Within LDA, LiAg2Ge (lithium silver germanide) in Fm-3m is found to have a C44 of 59.25 GPa and a polycrystalline Poisson's ratio ν (Hill average) of 0.359. InGa4P3As2 in R3m was studied in r2SCAN+rVV10, where its V/N equals 22 Å³ per atom. Within r2SCAN, In2Al5P3As4 in R3m is found to have a V/N of 23 Å³ per atom. Within r2SCAN, Mg3CdTe3S in R3m (remark: doubtful) is found to have a reciprocal of the direction-averaged inverse hole effective mass of 0.438 m₀. Sc2InC (scandium indium carbide) in R3m was studied in PET-OMAD-S (machine-learned potential), where its enthalpy of formation equals -0.6 eV atom⁻¹. Within PET-OMat-S (machine-learned potential), HfZrSi in P4/nmm is found to have a softest optical mode frequency at q = 0 (negative if unstable) of 92.98 cm⁻¹. Within LDA, BeSe in P4/nmm (remark: without LO-TO splitting) is found to have a highest optical phonon frequency at Γ of 621 cm⁻¹. Experiment gives BeSe (F-43m) a highest zone-centre phonon of 501 cm⁻¹ (film, Raman scattering). Cs2ScInTe4 (cesium scandium indium telluride) in C2 was studied in LDA, where its enthalpy of formation equals -0.9 eV atom⁻¹. Sn4SSeTe2 in R3m (+2.4% isotropic strain within the (11-20) plane) was studied in PBEsol (remark: doubtful: the cells may differ in a second way, such as a distortion that only some of them made, so their differences needn't come from the stated change; without LO-TO splitting), where its highest optical phonon frequency at Γ equals 190 cm⁻¹. Within r2SCAN, ordered In0.5Al0.5N in R3m (-1.5% isotropic strain within the (10-10) plane) is found to have an a-axis length of 3.319 Å, a c of 16.18 Å, a mass density of 5.557 g/cm3, a mean nearest-neighbor separation of 1.934 Å, a shortest bond length from In to its first coordination sphere of 2.089 Å and a longest In–neighbour distance in the first coordination sphere of 2.159 Å. tetragonal SrSnO3 in I4/mcm was studied in rigid-ion Morse (force field), where its frequency of the highest optical mode at Γ in the computed cell equals 860.3 cm⁻¹. Within PET-OMat-S (machine-learned potential), intermetallic Nb2CrZn in P4/mmm is found to have a V/N of 16 Å³ per atom. Within r2SCAN, CsRbPdCuCl6 in I-4m2 is found to have a mass density of 4.037 g/cm3, a mean nearest-neighbor separation of 2.574 Å, an a-axis length of 7.058 Å, a c of 9.927 Å, a mean interatomic distance between cesium and its 12 nearest neighbouring atoms of 3.526 Å and a mean interatomic distance between rubidium and its 12 nearest neighbouring atoms of 3.526 Å. AgBaAs (silver barium arsenide) in P-6m2 was studied in LDA, where its enthalpy of formation equals -0.8 eV atom⁻¹. Within HISS, SiO2 in I-42d (under uniaxial strain of +2% in the [110] direction) is found to have a calculated VBM–CBM gap of 8.4 eV. In experiments on unstrained SiO2 (phase not stated), the band gap is 9.0 eV (300 K). Within r2SCAN, CdIn2SiO6 in R3 (+1.5% isotropic strain within the (0001) plane) is found to have an a-axis length of 5.387 Å, a c of 13.90 Å, a mass density of 6.648 g/cm3, a mean nearest-neighbor separation of 1.925 Å, a shortest bond length from O to its first coordination sphere of 1.812 Å and a longest O–neighbour distance in the first coordination sphere of 1.850 Å.